Simulation summary

| Compound | Space group | System | Functional | Remark | Result | experimental value |
|---|---|---|---|---|---|---|
| Ti2Ta2CoAl7 | Imm2 | (001) plane strained biaxially by -0.5% | SOGGA | - | magnetic moment per atom 0.04 μB/atom | - |
| LaWO4 | Cmmm | - | GGA-PBEsol | - | DOS within ~0.2 eV of EF 0.386 states/eV per atom; Hill-averaged shear modulus GH 49.93 GPa; E_VRH 136.7 GPa; νH 0.369; vL (polycrystal) 5.656 km/s; vt (polycrystal) 2.580 km/s | - |
| Xe (xenon) | Fmmm | - | rVV10 | - | calculated bandgap 5.52 eV | Xe (Fm-3m): band gap = 9.28 eV (experimental value quoted from Haensel et al.) |
| VTiTaC3 | Imm2 | - | r²SCAN | - | unit-cell parameter a 3.063 angstrom; unit-cell parameter b 4.338 angstrom; lattice parameter c 9.155 angstrom; crystal density 8.622 g/cc; avg. NN distance rNN 2.139 angstrom | - |
| MnCo3 | R-3m | - | PBEsol+DMFT | - | largest paramagnetic-state d-shell local moment at long times 2.867 Bohr magnetons; maximum instantaneous local moment of a d shell 3.261 Bohr magnetons | - |
| C10H14O4Pt | P-1 | - | r2SCAN+rVV10 | - | unit-cell parameter a 5.701 angstrom; unit-cell parameter b 6.783 angstrom; lattice parameter c 7.897 angstrom; crystal density 2.502 g/cc; avg. NN distance rNN 1.173 angstrom; shortest center-to-vertex distance in the C coordination polyhedron 1.082 angstrom | a = 5.724, b = 7.075, c = 7.942 Å (single crystal, 200 K, single-crystal X-ray diffraction, on the paper's own axes) |
| FePd4Zn | P4/mmm | shear strain of +1.2% between the [110] and [001] directions | GGA-PBEsol | not the ground state | magnetic moment per atom 0.00 μB/atom | - |
| Ba3HfMn2O9 | P-3m1 | shear strain of +4.5% between the [0001] and [11-20] directions | GGA-PBEsol | doubtful | harmonic average of the effective mass of holes over crystal directions 2.489 m_e | - |